Computed values

1. HfWN2 [Pmm2], C at the N position (C_{N}) (next to 4 Hf and 2 W), 1 of 16 replaced: DFT-PBEsol (remark: doubtful) density of states within about 0.4 eV of the Fermi level 0.136 states/eV per atom
2. BeCo [Pm-3m], (110) surface, 10.9 Å film: DFT-PBEsol mean distance to the nearest neighbour 2.205 Å, distance between the film's outermost nuclei 9.116 Å, shortest distance between two atoms 2.190 Å
3. FeAl2F9 [P-3m1]: WC energy of formation -3.1 eV/atom
4. Nb4TaC2N3 [Pm]: DFT-PBE volume 11 Å³/atom
5. BaSr2Ti3O9 [P-3m1], Cl substituting for O (site 2 of 2), 1 in 18: DFT (r2SCAN) lattice constant a 5.688 Å, lattice constant c 6.926 Å, mean distance from the doped site to its 2 nearest neighbours 2.415 Å, change in volume per atom 4.377 %
6. Ta2VSi6 [C222]: PET-MAD-S 1.6 (machine-learned potential) lowest optical phonon at the zone centre (negative if imaginary) 127.8 cm⁻¹
7. Hf2ZrSi3O12 [P1]: revPBE calculated band gap 4.9 eV
8. InGaNAs [P3m1], (11-20) face, 3.7 Å thin film: PET-MAD-S 1.6 (machine-learned potential) surface energy 0.5 J/m2
9. rutile GeO2 [P42/mnm], P substituting for O, 1 in 16: DFT (LDA) calculated widest gap near the Fermi level 0.578 eV, calculated gap between filled and empty levels 0.000 eV; vs observed: undoped GeO2 (rutile, P42/mnm): band gap 4.68 eV (10 K, optical absorption)
10. Zr2Co2In [P4/mbm]: r2SCAN+rVV10 calculated band gap 0.0 eV
11. Bi4Te3Se3 [R-3m]: PBE+D3(BJ) (remark: doubtful: the cell and its end members may not have kept one structure) energy of mixing from Bi2Te3 and Bi2Se3 in the R-3m structure 8.398 meV/atom
12. MoO3 [P6/mmm]: DFT-PBEsol energy of formation -1.9 eV/atom; vs observed: MoO3 (Pnma): formation enthalpy -1.931 eV/atom (298 K, Kubaschewski thermochemical tables)
13. MgB2 [Cmmm]: DFT-PBE lattice constant a 3.075 Å, lattice constant b 5.325 Å, lattice constant c 3.519 Å, density 2.647 g/cm³, mean distance to the nearest neighbour 2.014 Å, mean distance from Mg to its 12 nearest neighbours 2.499 Å; vs observed: MgB2 (P6/mmm): density 2.57 g/cm³
14. CdHgSeTe [R3m]: PET-OMat-S (machine-learned potential) shear modulus (Hill average) 12.83 GPa, Young's modulus (Hill average) 34.54 GPa, Poisson's ratio (Hill average) 0.346, longitudinal speed of sound in a polycrystal 2.912 km/s, transverse speed of sound in a polycrystal 1.413 km/s, elastic Debye temperature 146.5 K
15. LuGaO3 [C2/m]: DFT-PBEsol volume 13 Å³/atom
16. InBi, (100) surface slab, thickness ≈ 10 Å: PBEsol+D3(BJ) density of states within about 0.2 eV of the Fermi level 0.397 states/eV per atom
17. CuPt-ordered InGaP2 [R3m], (11-20) surface, 6.0 Å film: HSE06@PBE electron affinity 4.5 eV
18. YSc2In2N5 [R-3m], neutral In on the Sc site (In_{Sc}), 30 atoms per supercell, pure elements as reference: DFT (LDA) (remark: doubtful: it includes the strain energy of another functional's geometry) defect formation energy 4.5 eV
19. TaWN2 [Pmm2], neutral interstitial H (H_{i}), 24 atoms per supercell: AM05 density of states within about 0.4 eV of the Fermi level 0.384 states/eV per atom
20. cubic VFeSb, (110) face, 4.1 Å thin film: WC (remark: doubtful: it includes the strain energy of another functional's geometry) surface energy 2.0 J/m2
21. delafossite LaCuO2, (11-20) face, 7.6 Å thin film: DFT (r2SCAN) mean distance to the nearest neighbour 1.921 Å, distance between the film's outermost nuclei 5.453 Å, shortest distance between two atoms 1.786 Å
22. PtNiSi2 [Pmn21], (100) surface, 7.0 Å film: DFT-PBE work function 4.8 eV
23. modderite (CoAs): DFT-PBE density of states within about 0.4 eV of the Fermi level 0.578 states/eV per atom, spin polarisation near the Fermi level 8.39 %, largest spin moment on one atom 0.262 μB
24. BaSrOI2 [Ima2]: HSE06@PBE calculated band gap 4.3 eV
25. In2Al3P4As [Imm2]: DFT-PBEsol energy of formation -0.4 eV/atom
26. ScBiSb2Se3Te3 [Pm]: vdW-DF-C09 calculated smallest direct gap 0.826 eV
27. SbO2F [P4_2/mmc]: DFT-PBEsol (remark: doubtful) density of states within about 0.4 eV of the Fermi level 0.151 states/eV per atom
28. RbTl3Ga4Se4Te4 [C222]: HSE06@PBE calculated band gap 1.3 eV
29. Li2HOI [Pnma], (001) face, 9.9 Å thin film: DFT (r2SCAN) ionization energy 6.0 eV
30. hexagonal ZnTiO3: DFT-PBE lattice constant a 5.122 Å, lattice constant c 14.07 Å; vs observed: a = 5.078, c = 13.924 Å (single crystal, single-crystal X-ray diffraction)
31. TiSSe [P3m1]: DFT-PBEsol density of states within about 0.2 eV of the Fermi level 0.258 states/eV per atom, mean Fermi velocity 3.717 10⁵ m/s
32. ScHfCu2 [P4/mmm], (110) face, 9.0 Å thin film: DFT (r2SCAN) density of states within about 0.2 eV of the Fermi level 0.753 states/eV per atom